Simulation summary

According to SevenNet-0 (machine-learned potential), Ga$_{3}$NAsSb [Imm2, No. 44] has a shear modulus (VRH average) of 15.46 GPa, a polycrystalline Young's modulus (Hill) of 42.24 GPa, a Poisson's ratio (Hill) of 0.366, an empirical Vickers hardness estimate of 2.335 GPa, a longitudinal sound velocity v$_{l}$ (polycrystalline) of 3.629 km s⁻¹ and a shear sound speed (polycrystalline) of 1.670 km s⁻¹. At the r²SCAN level, the point defect $\mathrm{F_{O}}$ in HfO$_{2}$ [Pbcn, No. 60] (1 of 16 replaced) shows a lattice parameter a of 4.868 Å, a cell parameter along the b axis of 5.803 Å, a lattice constant c of 5.280 Å, a ⟨d⟩ from the doped site to its 3 NNs of 2.231 Å and a ΔV/V (per-atom volumes) of 1.421 %. According to HSE06+D3, a sheet of CuTeSeCl [P21/c] (3 layers) has an EA of 4.01 eV. At the r²SCAN level, Mg$_{5}$MnS$_{6}$ [C2/m, No. 12] shows a lattice parameter a of 6.372 Å, a cell parameter along the b axis of 11.04 Å and a lattice constant c of 6.371 Å. According to GGA-PBEsol, the point defect $\mathrm{Sn_{Ge}}$ in Ti$_{5}$Ge$_{3}$ [P$\bar{3}$1m, No. 162] (1 of 18 replaced) has an electronic density of states near the Fermi level (within about 0.4 eV) of 0.751 states/eV per atom. At the MACE-MPA-0 (machine-learned potential) level, alpha-quartz SiO$_{2}$ [P3$_{2}$21, No. 154] shows a c$_{44}$ of 52.22 GPa, a Poisson's ratio (Hill) of 0.067, a longitudinal sound velocity v$_{l}$ (polycrystalline) of 6.059 km s⁻¹, a shear sound speed (polycrystalline) of 4.128 km s⁻¹ and a Debye temperature from elastic wave velocities of 564.4 K. In the lab, it shows a C44 of 58.26 GPa (α-quartz), a Poisson's ratio of 0.078 (α-quartz, 298 K, isotropic aggregate average from single-crystal elastic constants), a longitudinal speed of sound of 6.05 km/s (quartz, isotropic average), a transverse speed of sound of 4.05 km/s (Voigt-Reuss-Hill average of measured elastic constants) and a Debye temperature of 586 K (quartz, single crystal). At the r²SCAN+SOC level, BaZn$_{2}$AlGe [I4mm, No. 107] shows an electronic density of states near the Fermi level (within about 0.4 eV) of 0.307 states/eV per atom. At the MACE-MPA-0 (machine-learned potential) level, ordered CaBiO$_{2}$I$_{0.25}$Cl$_{0.75}$ [Cm, No. 8] shows a formation energy per atom of -2.11 eV atom⁻¹. At the r²SCAN+D3(BJ) level, Sb substituting for S (site 4 of 5) in Sn4S5Te3 [P3m1] (1 in 15) shows an electronic density of states near the Fermi level (within about 0.4 eV) of 0.318 states/eV per atom. According to AM05, Cd substituting for Mg (site 1 of 3) in Mg3Zr2Ga3 [Pmmm] (1 in 12) has an electronic density of states near the Fermi level (within about 0.4 eV) of 0.354 states/eV per atom. At the HISS level, a (001) film of Co3PtNi2 (about 10 Å thick, with Cu for the outermost Co) (remark: doubtful: the run may have ended in a false, metastable or unconverged electronic or spin state) shows an electronic density of states near the Fermi level (within about 0.2 eV) of 0.251 states/eV per atom, a spin polarisation in the vicinity of the Fermi level of -3.01 % and a largest on-site spin moment of 2.155 μB. According to AM05, the point defect $\mathrm{Ga_{Zn}}$ in Sc$_{2}$RuZn$_{4}$ [P4/nmm, No. 129] (1 of 16 replaced) (remark: doubtful: it includes the strain energy of another functional's geometry) has an energy of substitution of -0.43 eV.